First-principles data

Crystal; Symmetry; System; Functional; Remark; Result; observed
ordered Sc0.5In0.5N; R-3m, no. 166; -; rev-vdW-DF2; -; average electron effective mass 0.39 m0; -
LaTaO4; P-4m2; -; PET-OMAD-S (machine-learned potential); -; atomic volume 12.6 A^3/atom; LaTaO4 (Cmc21): volume 13.63 Å³/atom (diffraction)
ordered Cd0.5Zn0.5S; P6_3mc, no. 186; -; DFT-PBEsol; doubtful; "relative permittivity εr (electronic contribution, averaged over directions) 6.238; direction-averaged n(0) 2.498"; -
LiPbTiH6; F-43m; -; DFT-HSE06; -; total magnetic moment per atom 0.05 μB/atom; -
zinc-blende HgTe; -; -; Stillinger-Weber (force field); -; "Hill shear modulus 14.42 GPa; E_Hill 38.86 GPa; elastic stiffness constant C11 56.65 GPa; elastic stiffness constant C12 35.13 GPa; elastic stiffness constant C44 17.55 GPa; ν_VRH 0.347"; shear modulus 14.7 GPa, Young's modulus 39.4 GPa (290 K, Hill average from single-crystal stiffnesses), C11 54.8 GPa (zincblende, 290 K), C12 36.6 GPa (zinc blende, 300 K), C44 22.2 GPa, Poisson's ratio 0.344 (isotropic average of measured elastic constants)
Ga4P3As; Pm; -; DFT-PBEsol; -; bulk modulus B0 81 GPa; -
TaAs; I41md; -; DFT-PBEsol; -; lowest optical phonon frequency at Γ (imaginary shown as negative) 125.3 cm^-1; -
SnHfZn2N4; Pc, no. 7; uniaxial [010] strain of +1.5%; DFT-PBE; -; average electron effective mass 0.20 m0; -